DFT results

With DFT-PBEsol, we obtain for Heusler Co2MnGa a magnetic moment of 1.0 μB/atom. As measured, it has a saturation moment per atom of 1 μB (L21 full Heusler, single crystal, SQUID magnetometry).
With r²SCAN+SOC, we obtain for the neutral Y vacancy (next to 2 C and 1 N) in Y8C3N [R-3m] (24-atom cell, from the pure elements) a formation energy of 3.3 eV.
Calculations on Au4Cu3(100) surface [I4/mmm] (7.3 Å film) with r²SCAN+SOC (remark: doubtful: it includes the strain energy of another functional's geometry) yield a surface energy of 1.3 J/m2.
Calculations on ordered SnSe0.5Te0.5 [Pmc21] with DFT-r2SCAN yield a bulk modulus of 21 GPa.